Within the study of adsorption in BEEF-vdW (on RPBE's structures), the (102) As3IrRh5 surface (Amm2, no. 38) is found to have a standard deviation of the hydrogen adsorption energy over the BEEF-vdW ensemble of 0.07 eV, a standard deviation of the sulfur adsorption energy over the BEEF-vdW ensemble of 0.28 eV and a spread of the difference between the H* and S* binding energies across the BEEF-vdW ensemble of 0.27 eV.

Within DFT-r2SCAN, an interstitial H atom (H_i) in B2Ni2VW (Pmn21, no. 31) is found to have a binding energy (BE) of one additional H atom of -0.85 eV, a partial atomic volume of a single added H atom of 2.3 Å3 and a change in total magnetic moment of the cell on adding one H atom of 0.00 μB.

Within r²SCAN+rVV10, Nb2S9Ti (P21/m, no. 11) is found to have a formation enthalpy of -1.0 eV/atom.

Within DFT-r2SCAN, the (0001) N3Pd2Ti4 surface (P-3m1, no. 164) (slab: large) is found to have a DFT-r2SCAN CO adsorption energy of -0.90 eV.

Within r²SCAN, against HSE06's band edges, substitutional Na on the Mg site (Na_Mg) in C2Mg (P42/mnm, no. 136) is found to have a donor ionisation energy (EC − ED) of 0.80 eV, a distance of the deepest charge transition level from the closer band edge of 0.80 eV and a defect acceptor level above the valence band edge of 2.97 eV.

Within DFT-r2SCAN, O8PbW2 (P213, no. 198) is found to have a density of 5.85 g cm⁻³, an energy relative to competing phases of 138 meV per atom and a cohesion energy of 5.61 eV/atom.

Within r²SCANh, Cs2K3Li3BaCaNi2As4S4 (P-1) is found to have a calculated band gap Eg of 1.4 eV.

Within r²SCAN+rVV10, GeRhRuTe3 (P21, no. 4) is found to have a volume per atom of 21 Å3/atom.

Within the study of a defect in HSE06 (with r²SCAN's lattice and size correction), substitutional P on the S site (P_S) in AgAlGaLiS4 (I-4, no. 82) is found to have a HSE06 donor ionization energy of 2.76 eV, an acceptor transition level of the defect above the valence band maximum (HSE06) of 1.51 eV and a HSE06 energy separation between the deepest defect level and the nearest band edge of 1.51 eV.

the (011) N3SrTi2 surface (Immm, no. 71) was studied in RPBE, where its N adsorption energy (RPBE) equals 0.13 eV.

MnO2 (Pbca, no. 61) was studied in DFT-r2SCAN, where its shear modulus G equals 124 GPa and its elastic modulus (E) equals 312 GPa.

Within r²SCAN+rVV10, the (331) InN surface (F-43m, no. 216) is found to have a surface energy γ of 2.0 J/m².

Nb5Te2Tl2 (P4/nmm, no. 129) was studied in DFT-PBEsol, where its area-weighted mean surface energy from the Wulff construction equals 0.43 J/m², its fraction of the Wulff shape covered by the predominant {hkl} family equals 72 %, its flatness of the equilibrium crystal habit equals 4.98, its elongation of the equilibrium crystal habit equals 1, its sphericity of the Wulff shape equals 0.60 and its formation energy of a 5-nanometer particle equals -0.051 eV/atom.

Within r²SCAN+rVV10, Li2MgO2 (P-3m1, no. 164) is found to have a shear modulus G of 94 GPa and an elastic modulus (E) of 224 GPa.

Within r²SCAN+U, As7Cr7O48Sn8TaY (Cmm2, no. 35) is found to have a calculated band gap Eg of 1.8 eV.

Ir2SbAsS2 (R3) was studied in r²SCAN+rVV10, where its volume per atom equals 17 Å3/atom.

the (0001) Mn5O8 surface (R-3m, no. 166) (slab: large) was studied in the study of adsorption in HSE06 (starting from r²SCAN's structures), where its HSE06-calculated hydrogen adsorption energy ΔE_H equals -0.15 eV.

Within DFT-r2SCAN, O23Zr57 (P321, no. 150) is found to have a shear modulus G of 74 GPa and an elastic modulus (E) of 191 GPa.

Within DFT-r2SCAN, AlCu2O2 (P-3m1, no. 164) is found to have a compression modulus of 167 GPa.

Within DFT-r2SCAN, B4KP5 (P2221, no. 17) is found to have a formation enthalpy of -0.4 eV/atom.

Within r²SCAN+rVV10, the (100) surface of GeS2 (Ibam) is found to have a surface energy γ of 0.1 J/m².

Ca3CdO4 (I4/mmm, no. 139) was studied in r²SCAN+rVV10, where its shear modulus G equals 77 GPa and its elastic modulus (E) equals 191 GPa.

the (001) SSiTi surface (P4/nmm, no. 129) (slab: large) was studied in DFT-r2SCAN, where its hydrogen adsorption energy calculated with the r²SCAN functional equals 0.47 eV.

Within r²SCAN+rVV10, AgAlBeMgTe4 (I-4, no. 82) is found to have a compression modulus of 49 GPa.

Bi2Cu3LuO3Se3 (Pmmn, no. 59) was studied in DFT-r2SCAN, where its magnetic moment per atom equals 0.0 Bohr magnetons per atom.

F5ISc2 (Cmmm, no. 65) was studied in DFT-r2SCAN, where its shear modulus G equals 20 GPa and its elastic modulus (E) equals 52 GPa.

Within a learned potential, on slabs that it relaxed and DFT didn't, HgLiP2Sn2 (P-3m1, no. 164) (face: (0 0 1)) is found to have a ⟨γ⟩_Wulff (MLIP-relaxed slabs, not DFT-relaxed) of 0.67 J/m², an area fraction of the dominant facet family in the Wulff shape (MLIP-relaxed slabs, no DFT relaxation) of 33 %, a Wulff shape flatness (MLIP-relaxed slabs, no DFT relaxation) of 1.28, an elongation of the equilibrium crystal shape from slabs relaxed with a machine-learned potential rather than DFT of 1, an ECS sphericity from MLFF-relaxed slabs without DFT relaxation of 0.95 and an area fraction of {001} facets in the Wulff shape (MLIP-relaxed slabs, no DFT relaxation) of 16 %.

Cu2Se (P43212, no. 96) was studied in r²SCAN, harmonic, where its min. optical phonon freq. at Γ (DFT-r2SCAN, neg. if imag.) equals 44 cm^-1, its highest Γ-point phonon frequency without LO-TO splitting (r2SCAN) equals 240 cm^-1, its lowest phonon frequency at cell-doubling wave vectors from r2SCAN (negative values denote imaginary modes) equals 35 cm^-1, its r2SCAN most negative phonon frequency (0 if no imaginary modes) equals 0 cm^-1, its maximum phonon frequency (r2SCAN) equals 242 cm^-1 and its average phonon frequency (r2SCAN) equals 134 cm^-1.

Within DFT-r2SCAN, the (001) AlLiPt2 surface (P4/mmm, no. 123) is found to have a WF of 3.6 eV.

Hf7LiSi7Te7 (P2/c, no. 13) was studied in DFT-r2SCAN, where its density equals 7.56 g cm⁻³, its cohesion energy equals 5.11 eV/atom and its total DOS at the Fermi energy equals 0.235 per eV per atom.

CuRbTe (P63/mmc, no. 194) was studied in r²SCAN+rVV10, where its volume per atom equals 30 Å3/atom.

Within r²SCAN+rVV10, BiKSe2 (C2/c, no. 15) is found to have a calculated Eg^dir of 1.37 eV. Experiment gives BiKSe2 (alloy, Fm-3m) a band gap of 0.84 eV (diffuse reflectance).